Computed values

* Ti3MoZn2 [Cmmm, #65]: r²SCAN+SOC E_form -0.22 eV per atom
* ZrTiO4 [I41md]: BLYP (remark: doubtful: it includes the strain energy of another functional's geometry) E_form -3.34 eV per atom [expt.: ZrTiO4 (Pbcn): formation enthalpy -2024.1 kJ/mol, or -3.4964 eV/atom (298 K)]
* RuIrPd [P3m1, #156]: HSE (remark: doubtful: it includes the strain energy of another functional's geometry) E_form 0.02 eV per atom
* Sr3Sn2GeF18 [R32]: GAM E_form -3.13 eV per atom
* Cs2NiCl5 [I4mm, #107]: r²SCAN E_form -1.58 eV per atom
* Zr5Al3 [I4/mcm, #140]: r²SCAN E_form -0.42 eV per atom [expt.: formation enthalpy -384 kJ/mol (Knudsen effusion)]
* Mg2Pd3Sb [P-3m1, #164]: mBEEF (remark: doubtful: it includes the strain energy of another functional's geometry) E_form -0.78 eV per atom
* VW3O8 [Immm, #71]: r²SCAN E_form -2.24 eV per atom
* stannite-type Cu2HgSnS4: GGA-PBEsol E_form -0.35 eV per atom
* Mg2HgZnTe4 [P3m1]: PET-MAD-S 1.6 (machine-learned potential) E_form -0.72 eV per atom
* TiMo3N4 [P3m1, #156]: r²SCAN E_form -0.81 eV per atom
* Ni2Nb4S8TeSe3 [P1, #1]: rVV10 E_form -0.82 eV per atom
* Zr3Nb3Sn2Pb [P-62m, #189]: r²SCAN E_form -0.19 eV per atom
* OsRuRh8 [P2/m, #10]: optB88-vdW (remark: doubtful: it includes the strain energy of another functional's geometry) E_form 0.02 eV per atom
* Au4LiPd2 [Immm]: PET-MAD-S 1.6 (machine-learned potential) E_form -0.23 eV per atom
* GaBiO4 [Cmmm, #65]: r²SCAN E_form -1.38 eV per atom